Calculated properties

When trigonal Ag$_{2}$AuCu$_{4}$Sn (P3m1) (2/2 SL) is calculated with PET-OMAD-S (machine-learned potential), the formation energy is 0.17 eV per atom.
When GaBNAs (P3m1) is calculated with SevenNet-l3i5 (machine-learned potential), the formation energy is -0.19 eV per atom.
We ran r²SCAN on PbSiC2 (P63mc) (remark: doubtful: it includes the strain energy of another functional's geometry) and found that its formation energy is 0.77 eV per atom.
When TiTaRu2 (P4/mmm) is calculated with GGA-PBEsol, the volume is 14.8 Å³ per atom.
When monoclinic Cl$_{4}$Ti (P2/c) is calculated with PBE+D3(BJ), the formation energy is -1.68 eV per atom.
We ran MACE-MPA-0 (machine-learned potential) on tetragonal CHgMn$_{6}$NZn (P4/mmm) (2/2 SL) and found that its bulk modulus is 130 GPa.
We ran LDA on rhombohedral ordered AlAs$_{0.5}$P$_{0.5}$ (R3m) (1/1 SL) and found that its volume is 21.4 Å³ per atom.
When TaNbSi2C4 (P3m1) (1 + 1 superlattice) is calculated with PET-OMAD-S (machine-learned potential), the bulk modulus is 196 GPa.
We ran PET-OMat-S (machine-learned potential) on tetragonal Br$_{2}$ClCsSn (P4/mmm) and found that its volume is 39.3 Å³ per atom.
We ran RPBE on monoclinic Cu$_{4}$O$_{2}$SSe (P2$_{1}$) (2/2 SL) and found that its density of states within about 0.4 eV of the Fermi level is 0.424 states/eV per atom.
When cubic HgZr$_{3}$ (Pm$\bar{3}$n) is calculated with SevenNet-0 (machine-learned potential), the volume is 22.1 Å³ per atom. Experimentally, it has a volume of 21.48 Å³/atom (diffraction).
When orthorhombic LaO$_{6}$RbZr$_{2}$ (Amm2) is calculated with SevenNet-0 (machine-learned potential), the formation energy is -3.16 eV per atom.
When an ultrathin sheet of MoSeTe is calculated with HSE06@PBE, the calculated band gap is 1.82 eV.
When trigonal Al$_{2}$In$_{2}$N$_{6}$ScY (P3m1) (2/2 SL) is calculated with GGA-PBEsol, the formation energy is -0.93 eV per atom.
When rhombohedral PbPt$_{3}$SSnTe (R3m) (1/1 SL) is calculated with GGA-PBE, the density is 10.73 g/cm³, the mean distance to the nearest neighbour is 2.506 Å, the lattice constant a is 6.417 Å, the lattice constant c is 13.94 Å, the mean distance from Pb to its 6 nearest neighbours is 3.160 Å and the mean distance from Sn to its 6 nearest neighbours is 2.990 Å.
When In2Al2SSe3 (P3m1) is calculated with PBE+D3(BJ), the electron effective mass is 0.44 electron masses.
When trigonal B$_{2}$GaInP$_{2}$Sb$_{2}$ (P3m1) (2/2 SL) is calculated with PET-MAD-S 1.6 (machine-learned potential), the volume is 20.4 Å³ per atom.
When a sheet of TaSe2 (two layers, turned 180°, Se over Se) is calculated with PBE+D3(BJ), the lattice constant a is 3.432 Å, the mean distance to the nearest neighbour is 2.598 Å, the height between the outermost atoms is 10.20 Å and the spacing of the two layers' centres is 6.834 Å.
We ran PBEsol+SOC on rhombohedral SnTe and found that its calculated band gap is 0.20 eV. When SnTe (Fm-3m) is measured, the band gap is 0.2 eV.
We ran PBE+D3(BJ) on an ultrathin sheet of Bi$_{2}$SeTe$_{2}$ (two monolayers stacked with a 180° twist, tellurium above bismuth) and found that its lattice constant a is 4.270 Å, its mean distance to the nearest neighbour is 3.051 Å, its height between the outermost atoms is 17.38 Å and its spacing of the two layers' centres is 10.11 Å.
When CeCu2SiGe (I4mm) is calculated with LDA, the magnetic moment is 0.08 μB per atom.
When trigonal C$_{2}$Cs$_{2}$Pt (P$\bar{3}$m1) is calculated with GGA-PBEsol, the volume is 28.2 Å³ per atom. In the lab, C2Cs2Pt (P-3m1) shows a volume of 28.71 Å³/atom (diffraction).
We ran r²SCAN on monoclinic GeO$_{4}$Zr (Pc) (remark: doubtful: it includes the strain energy of another functional's geometry) and found that its formation energy is -2.78 eV per atom.
When a sheet of Sb2Se2Te (two layers, parallel, Se over Te) is calculated with PBE+D3(BJ) (remark: doubtful), the electron affinity is 4.15 eV.